{"formula": "Ba3ZrHf2O9", "sg": "P4/mmm, No. 123", "case": "biaxially strained by +1% in the (001) plane", "xc": "HSE06@PBE", "computed smallest direct gap [eV]": 5.341}
{"formula": "ReMoO6", "sg": "P4/nmm, No. 129", "case": "(001) in-plane biaxial strain of -4.5%, no out-of-plane cell relaxation", "xc": "r2SCAN", "mean distance to the nearest neighbour [Å]": 1.765, "shortest distance from Re to its first shell of neighbours [Å]": 1.723, "longest distance from Re to its first shell of neighbours [Å]": 2.099}
{"formula": "ordered Sc0.75In0.25N", "sg": "C2/m, No. 12", "xc": "SevenNet-l3i5 (machine-learned potential)", "volume [Å³/atom]": 11.9}
{"formula": "Cd2C", "sg": "Fm-3m", "xc": "r2SCAN", "density of states within about 0.2 eV of the Fermi level [states/eV per atom]": 0.098, "shear modulus (Hill average) [GPa]": 38.74, "Young's modulus (Hill average) [GPa]": 102.6, "elastic constant C11 [GPa]": 193.6, "elastic constant C12 [GPa]": 49.11, "elastic constant C44 [GPa]": 24.85}
{"formula": "ordered Sb2Se0.5Te2.5", "sg": "P1, No. 1", "xc": "SevenNet-0+D3(BJ) (machine-learned potential)", "bulk modulus [GPa]": 44}
{"formula": "CdCrO2", "sg": "P21/m", "xc": "HSE06", "largest spin moment on one atom [μB]": 3.495}
{"formula": "NbMoCN", "sg": "P3m1, No. 156", "case": "biaxially strained by +2.4% in the (0001) plane", "xc": "r2SCAN", "density of states within about 0.2 eV of the Fermi level [states/eV per atom]": 0.386}
{"formula": "β-strontium disilicide", "case": "biaxially strained by -0.75% in the (001) plane", "measured": "unstrained SrSi2 (P4332): band gap 0.04 eV (polycrystal, electrical transport)", "xc": "LDA (VWN)", "computed band gap [eV]": 0.00}